DFT results

When rock-salt CdO (+1.5% biaxial strain in (111), no Poisson relaxation) is calculated with PBEsol (remark: without LO-TO splitting), the highest phonon wavenumber at q = 0 (without LO–TO splitting) is 229 cm⁻¹. Experimentally, unstrained CdO (rocksalt, Fm-3m) has a highest zone-centre phonon of 262 cm⁻¹ (infrared measurements).

We ran r²SCAN on TiWC (I-4m2) (remark: without LO-TO splitting) and found that its highest phonon wavenumber at q = 0 (without LO–TO splitting) is 798 cm⁻¹.

When HfSiTe (P4/nmm, no. 129) is calculated with PBEsol (remark: without LO-TO splitting), the highest phonon wavenumber at q = 0 (without LO–TO splitting) is 322 cm⁻¹.

When merenskyite (PdTe$_{2}$) (+0.8% (0001) biaxial strain) is calculated with SevenNet-0 (machine-learned potential) (remark: without LO-TO splitting), the highest phonon wavenumber at q = 0 (without LO–TO splitting) is 119 cm⁻¹.

When fluorite-type LaH$_{2}$ (-1% (001) biaxial strain) is calculated with r²SCAN (remark: without LO-TO splitting), the highest phonon wavenumber at q = 0 (without LO–TO splitting) is 971 cm⁻¹.

When HfNb$_{3}$N$_{4}$ (P$\bar{6}$m2, no. 187) is calculated with PBEsol (remark: without LO-TO splitting), the highest phonon wavenumber at q = 0 (without LO–TO splitting) is 656 cm⁻¹.

We ran PBEsol+D3(BJ) on β-Mg$_{2}$Si (-0.75% (001) biaxial strain) (remark: without LO-TO splitting) and found that its highest phonon wavenumber at q = 0 (without LO–TO splitting) is 312 cm⁻¹. In experiments on unstrained Mg2Si (Fm-3m), the highest zone-centre phonon is 267 cm⁻¹ (at 300 K).

When rock-salt RbF (Fm-3m) is calculated with PET-OMAD-S (machine-learned potential) (remark: without LO-TO splitting), the highest phonon wavenumber at q = 0 (without LO–TO splitting) is 146 cm⁻¹. In experiments on RbF (Fm-3m), the highest zone-centre phonon is 156 cm⁻¹ (far-infrared reflection).